Calculations on Pb2ZnO2Cl2 (C2/m) with DD-r²SCANH yield a theoretical band gap of 4.15 eV.
With DFT-HSE06, we obtain for NbSn3S2Se6 (P2/m, #10) a theoretical band gap of 0.00 eV.
With DFT-r2SCAN, we obtain for In4NAs3 (P3m1, #156) (on the lattice of In4NP3) an elastic constant C33 of 163.9 GPa, an elastic constant C44 of 19.12 GPa, a Poisson's ratio (Hill average) of 0.385, a longitudinal speed of sound in a polycrystal of 4.457 km/s, a transverse speed of sound in a polycrystal of 1.930 km/s and an elastic Debye temperature of 228.0 K.
Calculations on ScTiN (P-6m2) (at 10 GPa) with DFT-r2SCAN yield a theoretical band gap of 0.00 eV.
With evGW@r²SCAN, we obtain for SrAg2SiO3Se (P1) a theoretical band gap of 2.58 eV.
With DFT-HSE06, we obtain for PbHfS3 (Pm-3m) an electron effective mass of 0.25 electron masses.
Calculations on Sr2CuCrO3S (Pmmn) (spins up-up-down-down) with WC+U yield a largest spin moment on one atom of 2.500 μB and an energy relative to the parallel start of -5.807 meV per Cr atom.
With SG4, we obtain for C12H4N2O2 (P-1, #2) (remark: doubtful: the gap is so narrow that the bands may be inverted) a hole mass (harmonic mean over directions) of 3.285 m_e.
Measurements on unstrained CoB (Pnma) find a volume of 7.86 Å³/atom (diffraction). Calculations on CoB (I41/amd, #141) (-0.5% biaxial strain in the (001) plane) with DFT-PBEsol yield a volume of 7.6 Å³ per atom.
With DFT-PBEsol, we obtain for MgHgCdTe3 (P3m1, #156) a theoretical band gap of 0.30 eV.
With DFT-r2SCAN, we obtain for Fe4CoSb4 (I4/m) a formation energy of 0.06 eV per atom.
Calculations on La12PdAuIn4 (P-62m, #189) (-2.25% biaxial strain in the (0001) plane) with DFT-PBEsol (remark: doubtful) yield an energy relative to the unstrained cell of 4.899 meV/atom.
Calculations on WCr10 (C2/m, #12) with PET-OMat-S (machine-learned potential) yield a volume of 12.1 Å³ per atom.
Calculations on HfSnSe4 (P-3m1, #164) with optB88-vdW yield a lowest optical phonon at the zone centre (negative if imaginary) of 18.74 cm⁻¹.
With r²SCAN+D3(BJ), we obtain for C9H8BrNS (P-1) a hole mass (harmonic mean over directions) of 2.703 m_e.
Calculations on NaLiWO4 (I-4, #82) with DD-RSH-CAM yield a theoretical band gap of 9.29 eV.